First-principles data

Q: What does r²SCAN give for intermetallic CaScAu₄ (P4/mmm)?
A: The bulk modulus is 98 GPa.

Experiment gives MnAs (P63/mmc) a bulk modulus of 28.8 GPa (single crystal, Reuss value from compliances measured by Dörfler and Bärner).
Q: What does r²SCAN give for alpha-MnAs (P63/mmc)?
A: The bulk modulus is 70 GPa.

Q: What does r2SCAN+rVV10 give for rubidium dysprosium copper selenide (RbDy₂CuSe₄) (Cmcm)?
A: The bulk modulus is 53 GPa.

Q: What does r²SCAN give for intermetallic Zr₃Cr₂Mn₇ (R3̄m)?
A: The bulk modulus is 82 GPa.

Task: estimate the r²SCAN result for barium aluminum germanide (Ba₂Al₇Ge) (P4̄m2).
Answer: bulk modulus 54 GPa

Task: estimate the r²SCAN result for titanium niobium carbide (Ti₃NbC₄) (Cmmm).
Answer: bulk modulus 276 GPa

Task: estimate the r²SCAN result for intermetallic Ta₅NbRu₆ (Immm).
Answer: bulk modulus 265 GPa

Task: estimate the r2SCAN+U result for Ni₃O₁₆Te₃Ti₂ (Cm).
Answer: bulk modulus 96 GPa

Q: What does r²SCAN give for intermetallic LaY₄Al₅ (P4/mmm)?
A: The bulk modulus is 62 GPa.

Q: What does r²SCAN give for Y2Ni3AlGe4 (P-4m2)?
A: The bulk modulus is 122 GPa.

Task: estimate the r²SCAN result for intermetallic SrCuGa₂ (R3̄m).
Answer: bulk modulus 58 GPa

Task: estimate the r²SCAN result for strontium monofluorophosphate (P2₁/c).
Answer: bulk modulus 59 GPa

Q: What does r²SCAN give for intermetallic CrRh₅Pt₂ (I4/mmm)?
A: The bulk modulus is 253 GPa.

Task: estimate the r²SCAN result for intermetallic SrPtZnGa (R3m).
Answer: bulk modulus 68 GPa

Q: What does r²SCAN give for intermetallic Ba₂Au₃InGa₄ (P4̄m2)?
A: The bulk modulus is 65 GPa.

Q: What does r²SCAN give for S₂SeTa₂ (P2₁/m)?
A: The bulk modulus is 88 GPa.

Task: estimate the r²SCAN result for intermetallic LaCu₃Au₂ (P6/mmm).
Answer: bulk modulus 116 GPa

Task: estimate the r²SCAN result for rhodium indium germanide (Rh₃InGe₂) (P6₃/mmc).
Answer: bulk modulus 160 GPa

Q: What does r²SCAN give for intermetallic Hf₃Au₂In₃ (P6̄2m)?
A: The bulk modulus is 121 GPa.

Q: What does r2SCAN+U give for FeGeF6 (P-1)?
A: The bulk modulus is 31 GPa.

Q: What does r²SCAN give for Nb5Ge3 (I4/mcm)?
A: The bulk modulus is 194 GPa.

Task: estimate the r2SCAN+rVV10 result for potassium titanium phosphide (K₂TiP₂) (Ibam).
Answer: bulk modulus 29 GPa

Task: estimate the r²SCAN result for barium gold silicide (BaAuSi₃) (I4mm).
Answer: bulk modulus 80 GPa

Task: estimate the r²SCAN result for titanium gold carbide (Ti₅Au₂C₃) (R3̄m).
Answer: bulk modulus 182 GPa